Calculated properties

Compound, Symmetry, Functional, Remark, Highest Γ-point phonon frequency [cm-1], expt.
HfO3Rb2, Cmcm, DFT (r2SCAN), without LO-TO splitting, 725, -
antimony telluroiodide, C2/m, r2SCAN+rVV10, without LO-TO splitting, 178, -
NaBaTeF, P4/nmm, DFT (r2SCAN), without LO-TO splitting, 263, -
lithium orthoniobate, P6_3mc, DFT (r2SCAN), without LO-TO splitting, 826, -
LaO4Pa, P4/mmm, DFT (r2SCAN), without LO-TO splitting, 612, -
bismuth platinate, Fd-3m, DFT (PBEsol), without LO-TO splitting, 633, -
SrZnAsF, P4/nmm, r2SCAN+rVV10, without LO-TO splitting, 303, -
LiNO5Zr3, P3m1, hybrid DFT (HSE06), without LO-TO splitting, 643, -
Zn(HCO2)2, Imm2, DFT (r2SCAN), without LO-TO splitting, 3011, -
anatase-type tantalum oxynitride, -, DFT (r2SCAN), without LO-TO splitting, 793, "TaON (P21/c): highest zone-centre phonon = 835 cm⁻¹ (powder, Raman at ambient conditions)"
AgNaS, P4/nmm, DFT (r2SCAN), without LO-TO splitting, 253, -
Ca7GeN6, Pbcn, DFT (r2SCAN), without LO-TO splitting, 715, -